Simulation summary

r2SCAN predicts that zinc germanium nitride (space group R3m, No. 160) has a formation energy of -0.13 eV/atom.
PBE predicts that Ni3Pt3Ge2Si (space group Pm, No. 6) has a formation energy of -0.39 eV/atom.
PBE predicts that PdPtSi2 (space group Pmc21, No. 26) (with -2% equibiaxial strain parallel to (001) in the ordered crystal's frame) has a density of states within about 0.4 eV of the Fermi energy of 0.266 states/eV per atom.
LDA gives ZnMg5O6 (space group C2/m, No. 12) a calculated electronic band gap of 3.15 eV.
LDA predicts that a neutral gallium-on-aluminum antisite in ordered Ga1.5Al0.5O3 (space group R3, No. 146) (40 atoms/cell) has a calculated largest eigenvalue gap in the neighborhood of the Fermi level of 2.758 eV and a calculated E_gap (HOMO-LUMO) of 2.758 eV. Measurements on Ga1.5Al0.5O3 (alloy, monoclinic beta, C2/m) find a band gap of 5.15 eV (film, XPS energy loss onset).
PBEsol gives Au4V(110) surface (space group I4/m, No. 87) (film 13.6 angstroms in thickness) an E_vac − EF of 5.01 eV.
optB88-vdW predicts that ordered Mg0.75Zn0.25Te (space group Cmmm, No. 65) has a calculated electronic band gap of 0.30 eV.
r2SCAN gives ordered Sr0.5Ca0.5Te(110) surface (space group P4/mmm, No. 123) (film 9.7 angstroms in thickness) a CBM depth below vacuum of 2.48 eV.
PBE predicts that ordered Zr0.5Ti0.5Si(010) surface (space group Pmn21, No. 31) (film 20.3 angstroms in thickness) has an E_vac − EF of 2.63 eV.
r2SCAN+D3(BJ) gives a sheet of yttrium monochloride (space group R-3m, No. 166) (2-layer-thick film) an E_vac − EF of 4.65 eV.
r2SCAN gives ordered In0.2Ga0.4Al0.4Sb (space group R3m, No. 160) (remark: doubtful: it includes the strain energy of another functional's geometry) a formation energy of -0.22 eV/atom.
PBE predicts that B2 RuHf(110) surface (space group Pm-3m, No. 221) (film 11.4 angstroms in thickness) has a density of states within about 0.2 eV of the Fermi energy of 0.579 states/eV per atom.
B3LYP predicts that magnesium at the scandium position (4-fold site) in ordered ScGa0.5Al0.5O3 (space group Cm, No. 8) (dopant: Mg, 25%) has a calculated largest eigenvalue gap in the neighborhood of the Fermi level of 3.059 eV, a calculated E_gap (HOMO-LUMO) of 1.867 eV, a net magnetic moment of the simulation cell (spin only) of 1 Bohr magnetons and a maximum local spin moment of 0.666 Bohr magnetons.
r2SCAN gives a sheet of Sn2GeSSe5 (space group Cm, No. 8) (1-layer-thick film) (remark: doubtful) a CBM depth below vacuum of 5.49 eV.
EAM (force field) predicts that Ag2Al5 (space group R-3m) has a frequency of the lowest Γ-point optical mode (negative values denote imaginary frequencies) of 44.24 cm-1.
PET-OMat-S (machine-learned potential) predicts that AlZnMn2(110) surface (space group P4/mmm, No. 123) (film 3.9 angstroms in thickness) has an E_surf of 1.64 J/m².
HSE06@PBE predicts that a sheet of BiSbSeTe2 (space group C2/m, No. 12) (2-layer-thick film) has a CBM depth below vacuum of 4.31 eV.
LDA predicts that molybdenum at the tantalum position in TaAu3S2Te2 (space group Cmm2, No. 35) (-0.8% biaxial strain in the (010) plane (indexed on the ordered cell), 1 in 4) has a cell parameter a of 8.106 Å, a length of lattice vector b of 8.739 Å, a c of 5.881 Å, a mean dopant-site bond length (CN = 2) of 2.281 Å and a per-atom volume change ΔV/V0 of -0.150 %.
rev-vdW-DF2 predicts that MnP-type palladium monogermanide(001) surface (space group Pnma, No. 62) (film 12.7 angstroms in thickness) has an E_vac − EF of 4.60 eV.
PBEsol gives Ag substituting for Cu in Ba2LaCu2TaO8 (space group P4/mmm) (1 in 4) an energy of substitution of 1.07 eV.
r2SCAN gives nitrogen at the oxygen position (site 3 of 4) in K6Si2O7 (space group P21/c, No. 14) (1 out of 14) a cell parameter a of 6.496 Å, a length of lattice vector b of 8.888 Å, a c of 10.85 Å, an avg. dopant–NN distance of 1.730 Å and a per-atom volume change ΔV/V0 of 1.040 %.
optB88-vdW gives a sheet of ordered W0.5Mo0.5S2 (space group Pmma, No. 51) (4-layer-thick film) a VBM depth below vacuum of 5.49 eV.
PBEsol gives Nb2Ta2Sr3Ba2O15 (space group P3m1, No. 156) (remark: doubtful: the cell and its end members may not have kept one structure) a mixing energy relative to Ba5Ta2Nb2O15 and Sr5Ta2Nb2O15 in the P-3m1 structure of 3.176 meV atom⁻¹.
r2SCAN predicts that a sheet of SnSb2S2Te2 (space group R3m, No. 160) (1-layer-thick film) (remark: doubtful: it includes the strain energy of another functional's geometry) has a formation energy of -0.19 eV/atom.
PBEsol predicts that Cu substituting for Mg (site 1 of 3) in wadsleyite (Mg2SiO4) (space group Imma) (1 in 8) has a cell parameter a of 5.682 Å, a length of lattice vector b of 11.39 Å, a c of 8.394 Å, a mean dopant-site bond length (CN = 6) of 2.094 Å and a per-atom volume change ΔV/V0 of 0.436 %.
PET-OMat-S (machine-learned potential) predicts that B1 lithium chloride has a VRH shear modulus G of 20.50 GPa, a Young's modulus (Voigt–Reuss–Hill average) of 50.71 GPa, a stiffness matrix element C11 of 51.39 GPa, a stiffness matrix element C12 of 22.44 GPa, a stiffness matrix element C44 of 25.89 GPa and a Hill-averaged Poisson ratio of 0.237. As measured, LiCl (Fm-3m) has a shear modulus of 19.23 GPa (NaCl structure, polycrystal, 298 K, Voigt-Reuss-Hill average of single-crystal constants, from single-crystal elastic constants), a Young's modulus of 47.97 GPa (NaCl structure, polycrystal, 298 K, Voigt-Reuss-Hill average of single-crystal constants, from single-crystal elastic constants), a C11 of 49.27 GPa (single crystal, 295 K), a C12 of 22.6 GPa (300 K), a C44 of 24.6 GPa (NaCl structure, single crystal, 298 K, adiabatic, ultrasonic) and a Poisson's ratio of 0.217 (rock salt, 300 K, Hill average of measured single-crystal constants, ultrasonic pulse).
PBEsol predicts that Li2VAlO4 (space group Pmmn) has a magnetization M of 0.25 μB per atom.
vdW-DF-cx gives ordered BiSbS1.5Te0.75Se0.75 (space group Pm, No. 6) (remark: doubtful: it includes the strain energy of another functional's geometry) a formation energy of -0.28 eV/atom.
PET-OMat-S (machine-learned potential) predicts that CdMg3ZnTe5 (space group Pm) has a formation energy of -0.71 eV/atom.
PBEsol gives the (10-10) surface of CdZrN2 (space group R-3m) (5.7 Å film) an E_surf of 1.97 J/m².
WC predicts that the (10-10) surface of HfZr2N3 (space group P-3m1) (11.1 Å film) has an E_vac − EF of 3.38 eV.
HSE06 gives the (110) surface of MgO (space group Fm-3m) (6.0 Å film) a calculated electronic band gap of 3.37 eV. Experiment gives bulk MgO (Fm-3m) a band gap of 7.77 eV.